According to PBEsol, L12 AlCu3 (at 3 GPa) has a V/N of 11.8 A^3/atom.

At the r2SCAN level, ScInAl2N4 (P-4m2, tetragonal) (at 15 GPa) shows a (V − V_0)/V_0 of -7.176 %.

According to HISS+SOC, Sb3AlN3P (P3m1, trigonal) has a calculated band gap of 0.00 eV.

According to r²SCAN+SOC, Mo2Ru3 (I4/mmm, tetragonal) has a near-Fermi-level density of states (DOS, window half-width ≈ 0.2 eV) of 1.109 states/eV per atom.

At the HISS level, Ni4Ag4Ge (I4/mmm) (remark: doubtful: it relaxed to a cell whose proportions differ from the given one's by over 8%) shows a near-Fermi-level density of states (DOS, window half-width ≈ 0.2 eV) of 0.239 states/eV per atom, a spin polarization near E_F of -4.35 % and a maximum local spin moment of 1.011 μB.

According to r2SCAN, ScMnGe (P-62m, hexagonal) has a unit cell dimension a of 6.844 Å, a c-axis length of 3.881 Å, a ρ_calc of 5.460 g/cm³, an average nearest-neighbour interatomic distance of 2.665 Å and an avg. distance from Sc to its 15 NNs of 3.137 Å. Experimentally, it has a = 6.677 Å.

According to PET-OMAD-S (machine-learned potential), YAgGa (P6_3/mmc, hexagonal) has a V/N of 20.4 A^3/atom.

According to r²SCAN+SOC, BaCaNb2O6 (Fm-3m) (at 7.5 GPa) has a near-Fermi-level density of states (DOS, window half-width ≈ 0.2 eV) of 0.231 states/eV per atom.